Calculated properties

## V3MgSr4O13 (No. 2)
r2SCAN+U results
formation enthalpy: -2.89 eV atom⁻¹

## tetragonal NaTaO3 (P4/mbm), (100) surface
r2SCAN+rVV10 results
remark: about 0.3 eV less on a face of like energy; a learned potential puts a cut that couldn't be used 0.14 J/m² lower
electron affinity at the semilocal level: 4.17 eV
ionisation potential from a semi-local functional: 7.01 eV

## Pu2C3-type lanthanum sesquicarbide(110) surface
r2SCAN results
surface energy per unit area: 0.82 J/m²

## ZrLu2N2 (No. 164)
r2SCAN+rVV10 results
net magnetization: 0.00 μB per atom

## Be2RuH6 (No. 12)
r2SCAN results
atomic volume: 9.2 Å^3/atom

## NiZrSi(112) surface (No. 62), non-spin-polarized
r2SCAN results
work function: 4.10 eV

## PtZn4O6 (No. 71)
HSE06 results
atomic volume: 10.8 Å^3/atom

## W3Cs8TeO16(11-1) surface (No. 6)
r2SCAN results
surface energy per unit area: 0.24 J/m²

## gamma-gallium selenide
r2SCAN+rVV10 results
formation enthalpy: -0.67 eV atom⁻¹
experiment: GaSe (phase not stated): formation enthalpy -38.5 kcal/mol (298 K)

## NbSbO5 (No. 9)
HSE06 results
atomic volume: 11.8 Å^3/atom

## Cu4NdP2 (No. 58)
LDA results
atomic volume: 13.9 Å^3/atom
experiment: volume 15.01 Å³/atom (diffraction)

## AlInCs2Te4 (No. 5)
r2SCAN+rVV10 results
formation enthalpy: -0.94 eV atom⁻¹

## WTaSrBaO3N3 (No. 9)
r2SCAN+rVV10 results
formation enthalpy: -2.12 eV atom⁻¹

## Sc11Te16 (P2/m)
r2SCAN+rVV10 results
atomic volume: 29.2 Å^3/atom

## bismuth pyrotitanate (Bi2Ti2O7) (No. 9)
r2SCAN results
formation enthalpy: -2.42 eV atom⁻¹

## GaPdY2(111) surface (No. 11)
r2SCAN results
surface energy per unit area: 1.13 J/m²

## SrCa2O3 (I4/mmm), (001) surface
r2SCAN results
surface energy per unit area: 0.63 J/m²

## AuIn15O24 (C2)
HSE06 results
formation enthalpy: -1.51 eV atom⁻¹

## Sr3Po2Br2 (R-3m)
r2SCAN+rVV10 results
formation enthalpy: -2.01 eV atom⁻¹

## Ti4C3Sb (No. 194)
r2SCAN results
volumetric mass density: 5.83 g/cm³
E_coh per atom: 6.40 eV atom⁻¹
D(EF): 0.27 per eV per atom

## La7BaAs6S2 (No. 47)
r2SCAN+rVV10 results
atomic volume: 29.2 Å^3/atom

## CuSi2O5 (No. 10)
r2SCAN+U+rVV10 results
formation enthalpy: -2.46 eV atom⁻¹

## Li2PdAl (P42/mmc), (112) surface
r2SCAN results
work function: 3.77 eV

## zinc iodide (ZnI2) (No. 164)
r2SCAN+rVV10 results
calculated band gap Eg: 2.29 eV
experiment: ZnI2 (I41/acd): band gap 4.75 eV